Calculated properties

Compound, Space group, Case, Theory, Remark, Result, measured
double perovskite strontium yttrium tantalate, -, -, HSE06 hybrid DFT, -, calculated band gap 5.51 eV, "optical gap 4.7 eV (at room temperature, from the onset of optical absorption)"
ErPt, Pnma, -, DFT (PBEsol), -, mean atomic volume 21.3 Å³/atom, -
(010)-oriented Ge₂SeTe surface, Cm, 6.1 Å thick, DFT (PBEsol), -, electron affinity χ 4.31 eV, -
Ag₆ZnGa, P4/mmm, "Cd at the Ga position, site fraction 1/4", r2SCAN meta-GGA, -, N(E) within ~0.4 eV of E_F 0.281 states/eV per atom, -
Hg3CdTe4, Pc, -, Stillinger-Weber (force field), -, elastic-constant Debye temperature T_D 149.3 K, -
GeSeTe, Pmm2, "sheet, 1 layer", DFT-LDA, doubtful, N(E) within ~0.2 eV of E_F 0.530 states/eV per atom, -
Rb₂Hg₃Sn₂S₈, P1̄, -, r2SCAN meta-GGA, -, bulk modulus B_0 16 GPa, -
TaNi₆Ga, P4/mmm, "neutral Ta vacancy, 32 atoms per supercell", r2SCAN meta-GGA, -, N(E) within ~0.4 eV of E_F 0.650 states/eV per atom; spin polarization near E_F -34.99 %; total spin magnetic moment of the cell 3.249 μ_B; max. atomic spin moment m_s 0.230 μ_B, -
NbSeSI₂, P1̄, -, OFR2, -, hole conductivity effective mass (directional harmonic mean) 1.541 m₀, -
(110)-oriented ScTiCo₂ surface, P4/mmm, 8.4 Å thick, DFT (PBEsol), -, N(E) within ~0.2 eV of E_F 0.820 states/eV per atom; max. atomic spin moment m_s 0.000 μ_B, -
Ca₂NiC₂, P3̄m1, -, DFT (PBEsol), -, lowest q = 0 optical phonon frequency ν_opt (minus sign if imaginary) 61.46 cm⁻¹, -
In₅GaP₆, C2, -, SevenNet-0 (machine-learned potential), -, lowest q = 0 optical phonon frequency ν_opt (minus sign if imaginary) 71.85 cm⁻¹, -